DFT results

In experiments on unstrained BeGeN2 (Pmc21), the band gap is 4.9 eV (powder, diffuse reflectance). At the HSE03 level, BeGeN2 (I-42d) (+2.4% biaxial strain in the (001) plane) shows a computed band gap of 4.0 eV. According to DD-r2SCANH, Hf2SnS5Se (P3m1) has a computed band gap of 1.5 eV. According to DFT-PBEsol, B2 AlPd (+2.4% biaxial strain in the (001) plane, other dimensions held) has a computed band gap of 0.0 eV. At the DFT-PBEsol level, Al$_{5}$PtIn (P4/mmm) shows a computed band gap of 0.0 eV. At the AK13 level, Zn$_{2}$Cd$_{2}$STe$_{2}$Se (Pm) shows a computed band gap of 1.4 eV. According to mTASK, InNaGeF$_{6}$ (P312) (on the lattice of NaInSnF6) has a computed band gap of 6.5 eV. At the DFT-HSE06 level, MgS$_{2}$ (Pa$\bar{3}$) (+2% biaxial strain in the (001) plane) shows a computed band gap of 3.6 eV. At the DFT-HSE06 level, ZnPtBa (P6$_{3}$/mmc) (+2% uniaxial strain along [11-20], other dimensions held) shows a computed band gap of 0.0 eV. At the PBE0 level, MgRbN$_{3}$O$_{6}$ (R3) shows a computed band gap of 5.4 eV. In the lab, Sb2S3 (Pnma) shows a band gap of 1.7 eV (antimonite). At the r2SCANh level, stibnite Sb2S3 (Pnma) shows a computed band gap of 1.9 eV. According to AM05, BSiAsN$_{4}$ (R3) has a computed band gap of 3.9 eV. At the AM05 level, Ga$_{3}$Au$_{2}$Y (P6/mmm) (on the lattice of YRh2Ga3) shows a computed band gap of 0.0 eV. At the DFT-PBEsol level, In$_{3}$ZnPTe$_{4}$ (P1) shows a computed band gap of 0.7 eV. According to DFT-PBEsol, PbIn$_{2}$BaCl$_{6}$ (R3) has a computed band gap of 3.0 eV. According to GW (G₀W₀@r2SCAN), CuScTe$_{2}$ (P$\bar{4}$2$_{1}$m) has a computed band gap of 1.0 eV. According to RS-DDH, Al$_{4}$AsSb$_{3}$ (P$\bar{4}$m2) (-1% uniaxial strain along [100]) has a computed band gap of 1.3 eV. At the HISS level, InSc$_{2}$La$_{2}$N$_{5}$ (R3m) shows a computed band gap of 1.6 eV. At the DFT-HSE06 level, Bi$_{2}$SrBa$_{3}$O (Immm) shows a computed band gap of 0.9 eV. According to DFT-HSE06, Ge$_{5}$Si (I$\bar{4}$m2) (+1.6% biaxial strain in the (001) plane, other dimensions held) has a computed band gap of 0.8 eV. At the DFT-HSE06 level, Cs2LiAlCl6 (Fm-3m) shows a computed band gap of 5.3 eV. At the DFT-HSE06 level, MoW$_{2}$Ta (Imm2) shows a computed band gap of 0.0 eV. According to DFT-HSE06, ZnHgCd$_{2}$Se$_{4}$ (Pmm2) has a computed band gap of 1.1 eV. At the DFT-r2SCAN level, ScBa$_{2}$AsS$_{3}$O$_{3}$ (Fmm2) shows a computed band gap of 1.6 eV. According to MS2, Rb$_{2}$TeF$_{4}$Br$_{2}$ (I4/mmm) has a computed band gap of 2.5 eV.